HSE06 predicts that vanadium incorporated on the Nb sublattice (site 1 of 2) in niobium trisulfide-I (1 in 8) has a computed widest gap near the Fermi level of 1.098 eV and a computed gap between filled and empty levels of 1.098 eV. When undoped NbS3 (P-1) is measured, the band gap is 1.0 eV (photoconduction edge). rVV10 gives a free-standing 2D crystal of ZrTeS$_4$ (P2/m) (4 layers) a cleavage energy of 0.38 J/m². PBEsol gives S incorporated on the O sublattice (SO) (4-fold site) in lanthanum molybdenum oxide LaMoO$_4$ (C2/c) (1 in 16) a density of states within about 0.4 eV of the Fermi level of 0.369 states/eV per atom, a spin polarisation near the Fermi level of 38.84 %, a net spin moment of the cell of 3.984 μB and a largest spin moment on one atom of 0.582 μB. HSE06 predicts that a (100)-cut slab of CsHSe (about 10 Å thick (on the ordered crystal's own axes), with Rb for the outermost Cs) has a computed smallest direct gap of 3.490 eV. LDA predicts that Bi substituting for Te (next to 3 Ag and 1 Te) in Ag2Te2S (P-1) (1 in 12) (remark: doubtful: it includes the strain energy of another functional's geometry) has a substitution energy of 0.23 eV. PBEsol+D3(BJ) gives a (001) slab of alpha-cristobalite silica (P4$_1$2$_1$2) (12.3 Å film) an ionization potential of 8.03 eV. Experiment gives SiO2 (amorphous) an ionisation energy of 9.4 eV. PBEsol gives the (11-20) surface of Ta3VN4 (P-6m2) (4.3 Å film) a surface energy of 3.39 J/m². PBEsol predicts that a (110) slab of intermetallic Fe$_4$Pt$_5$ (I4/mmm) (17.0 Å film) has a surface energy of 2.61 J/m². PBEsol predicts that intermetallic Ba$_3$Pd$_4$Zn$_4$ (I$\bar{4}$3m) (remark: without LO-TO splitting) has a top optical phonon of 229 cm⁻¹. r²SCAN predicts that a (100) slab of tantalum tungsten carbide Ta$_5$WC$_6$ (C2/m) (14.1 Å film) has a density of states within about 0.2 eV of the Fermi level of 0.282 states/eV per atom. RS-DDH predicts that Zn substituting for Nb in Ba2LaNbO6 (C2/m) (1 in 4) has a computed gap between filled and empty levels of 0.000 eV and a largest spin moment on one atom of 0.191 μB. HSE06 gives a neutral vanadium interstitial in vanadium ruthenium cobalt silicide VRuCoSi$_3$ (R3m) (24-atom cell, from the pure elements) (remark: doubtful: it includes the strain energy of another functional's geometry) a defect formation energy of -2.12 eV. r²SCAN gives Sr$_2$TeSeV$_4$O$_{16}$ (C2/m) an onset of strong absorption (10 per μm) of 2.342 eV, a reflectance at 589 nm of 22.41 %, a refractive index at 589 nm of 2.795 and a refractive index at 193 nm of 2.330. PBEsol gives Sn substituting for As in ScAsO3 (R3m) (1 in 7) a net spin moment of the cell of 1 μB. DD-r2SCANH gives I incorporated on the S sublattice (IS) (site 1 of 6) in Na$_2$In$_2$SiS$_6$ (Cc) (1 in 24) a computed widest gap near the Fermi level of 2.216 eV, a computed gap between filled and empty levels of 1.700 eV, a net spin moment of the cell of 0.995 μB and a largest spin moment on one atom of 0.330 μB. Experimentally, undoped Na2In2SiS6 (monoclinic, Cc) has a band gap of 3.27 eV. PBEsol+D3 gives a (110) slab of In$_2$AsBi (I$\bar{4}$2d) (4.6 Å film) an electron affinity of 3.65 eV. HSE06 gives a (110) slab of intermetallic Hf$_3$MnIr$_2$ (P4/mmm) (9.2 Å film) a density of states within about 0.2 eV of the Fermi level of 0.253 states/eV per atom, a spin polarisation near the Fermi level of -2.91 % and a largest spin moment on one atom of 4.215 μB. r²SCAN predicts that Cd4Hf3SnO12 (P-1) has an energy of formation of -2.55 eV per atom. TASK gives the (100) surface of CaMgP (I4/mmm) (8.2 Å film) an electron affinity of 2.50 eV. PBEsol predicts that palladium phosphide sulfide (P2$_1$3) has a density of states within about 0.4 eV of the Fermi level of 0.446 states/eV per atom. r²SCAN predicts that Mg incorporated on the In sublattice (MgIn) (next to 4 In and 8 Zr) in intermetallic Zr$_5$In$_3$ (Cmmm) (8.33% Mg) has a lattice constant a of 8.954 Å, a lattice constant b of 8.884 Å, a lattice constant c of 4.473 Å, a mean distance from the doped site to its 12 nearest neighbours of 3.180 Å and a change in volume per atom of -0.122 %. PBEsol gives the (100) surface of MgSnP (P4/nmm) (13.1 Å film) a work function of 4.05 eV. PBEsol predicts that a (010) slab of CsSnF$_2$Br (Cm) (3.6 Å film) has an electron affinity of 2.52 eV. PBEsol gives Al incorporated on the Ni sublattice (AlNi) in zirconium nickel silicide ZrNiSi$_2$ (Cmcm) (1 in 8) (remark: doubtful: it relaxed to a cell whose proportions differ from the given one's by over 8%) a density of states within about 0.4 eV of the Fermi level of 0.323 states/eV per atom. HSE06 predicts that Cs$_2$ZnSnTeSe$_3$ (Cm) has a volume of 35.0 Å³ per atom. mBEEF predicts that Ge$_5$Se$_3$S$_3$ (Cm) has a density of states within about 0.4 eV of the Fermi level of 0.363 states/eV per atom. PET-OMat-S (machine-learned potential) gives AgCu$_2$AsS$_4$ (Pmn2$_1$) a volume of 20.0 Å³ per atom. r²SCAN gives the (110) surface of Mg2NiAg (P4/mmm) (15.2 Å film) a mean distance to the nearest neighbour of 2.649 Å, a distance between the film's outermost nuclei of 13.27 Å and a shortest distance between two atoms of 2.469 Å. HISS gives a (010) slab of intermetallic CoCu$_2$Al$_4$ (Cm) (4.1 Å film) a net moment of 0.26 μB per atom. vdW-DF gives the (101) surface of CaCoSb2 (P4/nmm) (7.8 Å film) (remark: doubtful: it includes the strain energy of another functional's geometry) a surface energy of 0.57 J/m². MACE-MPA-0 (machine-learned potential) predicts that Zn25Fe2Se27 (Imm2) (close pair) (remark: doubtful: the cells may differ in a second way, such as a distortion that only some of them made, so their differences needn't come from the stated change) has an interaction energy of the pair (negative for attraction) of -0.006 eV. HISS gives the indium gallium aluminum arsenide In$_4$GaAl$_2$As$_7$ (Cm) a computed widest gap near the Fermi level of 1.467 eV and a computed gap between filled and empty levels of 1.467 eV.